When orthorhombic In<sub>3</sub>GaTe<sub>2</sub>Se<sub>2</sub> [F222, #22] is calculated with PET-MAD-S 1.6 (machine-learned potential), the lowest optical phonon at the zone centre (negative if imaginary) is -53.44 cm⁻¹.
We ran PBE on trigonal YScGaN<sub>3</sub> (yttrium scandium gallium nitride) [P3m1, #156] (-3% (0001) biaxial strain, out-of-plane dimension fixed) and found that its lowest optical phonon at the zone centre (negative if imaginary) is 107.0 cm⁻¹ and its mean electronic relative permittivity is 9.718.
When KSrCO3F [P-6m2] is calculated with PBE, the lowest optical phonon at the zone centre (negative if imaginary) is 66.09 cm⁻¹, the mean electronic relative permittivity is 2.306, the long-wavelength refractive index (mean over directions) is 1.519 and the birefringence (extraordinary less ordinary index) is -0.120. Experimentally, it has a size of the birefringence of 0.1049 (at 1064 nm, refractive indices measured at five wavelengths).
When tetragonal CoNi<sub>6</sub>Cu intermetallic [P4/mmm, #123] is calculated with EAM (force field), the lowest optical phonon at the zone centre (negative if imaginary) is 150.3 cm⁻¹.
We ran MEAM (force field) on titanium(III) nitride (TiN) (uniaxial strain ∥ [110]: +0.5%) and found that its lowest optical phonon at the zone centre (negative if imaginary) is 539.3 cm⁻¹.
When Na2RbS3 [Amm2] is calculated with PET-MAD-S 1.6 (machine-learned potential), the lowest optical phonon at the zone centre (negative if imaginary) is 23.12 cm⁻¹.
We ran PW91 on tetragonal GaAlN<sub>2</sub> (gallium aluminum nitride) [P4/mmm, #123] and found that its lowest optical phonon at the zone centre (negative if imaginary) is 228.3 cm⁻¹.
When Y2ScInN4 [P2/m] (-1% biaxial strain in the (010) plane) is calculated with PBEsol, the lowest optical phonon at the zone centre (negative if imaginary) is 111.6 cm⁻¹.
We ran GFN1-xTB (tight binding) on monoclinic TaWMo<sub>2</sub>Se<sub>8</sub> (tantalum tungsten molybdenum selenide) [Cm, #8] and found that its lowest optical phonon at the zone centre (negative if imaginary) is 17.54 cm⁻¹.
We ran PET-OMat-S (machine-learned potential) on orthorhombic TiTaMo intermetallic [Imma, #74] and found that its lowest optical phonon at the zone centre (negative if imaginary) is 130.9 cm⁻¹.
We ran PET-MAD-S 1.6 (machine-learned potential) on orthorhombic HfZr<sub>2</sub>TiN<sub>4</sub> (hafnium zirconium titanium nitride) [Pmm2, #25] and found that its lowest optical phonon at the zone centre (negative if imaginary) is 158.6 cm⁻¹.
We ran PBEsol on orthorhombic GaAl<sub>5</sub>Sb<sub>6</sub> (gallium aluminum antimonide) [Pmm2, #25] and found that its lowest optical phonon at the zone centre (negative if imaginary) is 45.08 cm⁻¹.
When tetragonal BaIn<sub>2</sub> intermetallic [P4/nmm, #129] (uniaxial strain ∥ [110]: -1.5%) is calculated with PBEsol (remark: doubtful), the lowest optical phonon at the zone centre (negative if imaginary) is 51.32 cm⁻¹.
When rhombohedral Hf<sub>2</sub>GeSn [R3m, #160] is calculated with PET-OMat-S (machine-learned potential), the lowest optical phonon at the zone centre (negative if imaginary) is 80.89 cm⁻¹.
We ran SevenNet-0 (machine-learned potential) on orthorhombic RuIrGeSi [Pmn2<sub>1</sub>, #31] and found that its lowest optical phonon at the zone centre (negative if imaginary) is 69.01 cm⁻¹.
When hexagonal trilithium nitride (Li<sub>3</sub>N) [P6/mmm, #191] is calculated with PBEsol, the lowest optical phonon at the zone centre (negative if imaginary) is -96.68 cm⁻¹.
When a 2D sheet of diantimony tritelluride (Sb<sub>2</sub>Te<sub>3</sub>) (in-plane ε<sub>xx</sub> = ε<sub>yy</sub> = +1.5%) is calculated with PBE, the lowest optical phonon at the zone centre (negative if imaginary) is 44.51 cm⁻¹.
We ran PBE on tetragonal LaAu<sub>2</sub>Si<sub>2</sub> (lanthanum gold silicide) [I4/mmm, #139] (in the unit cell of LaCu<sub>2</sub>Si<sub>2</sub>) and found that its lowest optical phonon at the zone centre (negative if imaginary) is 86.37 cm⁻¹.
We ran PBE+D3(BJ) on α-dilithium oxide (biaxially strained by +1% in the (111) plane) and found that its lowest optical phonon at the zone centre (negative if imaginary) is 458.2 cm⁻¹.
When trigonal Cd<sub>2</sub>AsCl [P3m1, #156] is calculated with PBE, the lowest optical phonon at the zone centre (negative if imaginary) is 27.21 cm⁻¹.
When trigonal HgZnSTe [P3m1, #156] is calculated with PBEsol, the lowest optical phonon at the zone centre (negative if imaginary) is 12.25 cm⁻¹.
We ran PET-OMAD-S (machine-learned potential) on tetragonal Ta<sub>2</sub>SiC [P4/mmm, #123] and found that its lowest optical phonon at the zone centre (negative if imaginary) is -109.7 cm⁻¹.
We ran r²SCAN on rock-salt ScN [Fm-3m] (+1.12% shear strain between [110] and [001]) and found that its lowest optical phonon at the zone centre (negative if imaginary) is 303.6 cm⁻¹.
We ran MACE-MPA-0 (machine-learned potential) on orthorhombic W<sub>3</sub>SeO<sub>12</sub> [Pmmm, #47] and found that its lowest optical phonon at the zone centre (negative if imaginary) is -314.6 cm⁻¹.
We ran PET-MAD-S 1.6+D3(BJ) (machine-learned potential) on cubic Cs<sub>2</sub>PdF<sub>6</sub> (cesium palladium fluoride) [Fm-3m, #225] and found that its lowest optical phonon at the zone centre (negative if imaginary) is 72.21 cm⁻¹.
We ran rigid-ion Morse (force field) on monoclinic Mg<sub>3</sub>ZnO<sub>4</sub> (magnesium zinc oxide) [C2/m, #12] (biaxially strained by +1.5% in the (001) plane) and found that its lowest optical phonon at the zone centre (negative if imaginary) is 152.8 cm⁻¹.
We ran MACE-MPA-0 (machine-learned potential) on cubic double perovskite barium yttrium niobate (uniaxial strain ∥ [111]: -1.5%) and found that its lowest optical phonon at the zone centre (negative if imaginary) is -98.89 cm⁻¹.
We ran PET-MAD-S 1.6 (machine-learned potential) on trigonal WSi<sub>3</sub>C<sub>4</sub> [P3m1, #156] and found that its lowest optical phonon at the zone centre (negative if imaginary) is 112.3 cm⁻¹.
When tetragonal SnPbS<sub>2</sub> (tin lead sulfide) [P4/mmm, #123] ([110], [001] shear strain component = +4.5%) is calculated with r²SCAN, the lowest optical phonon at the zone centre (negative if imaginary) is -134.2 cm⁻¹.
When trigonal MgCd<sub>2</sub>S<sub>2</sub>Se [P3m1, #156] (biaxially strained by -2.4% in the (11-20) plane) is calculated with PBEsol, the lowest optical phonon at the zone centre (negative if imaginary) is 30.37 cm⁻¹.
When monoclinic Sn<sub>5</sub>Ge<sub>5</sub>Si<sub>6</sub> [Cm, #8] is calculated with PET-OMat-S (machine-learned potential), the lowest optical phonon at the zone centre (negative if imaginary) is 31.62 cm⁻¹.
We ran PBEsol on a 2D sheet of aluminium antimonide (AlSb) (uniaxial strain ε<sub>yy</sub> = +1.5%, y in-plane and ⊥ shortest lattice vector) and found that its lowest optical phonon at the zone centre (negative if imaginary) is 52.29 cm⁻¹.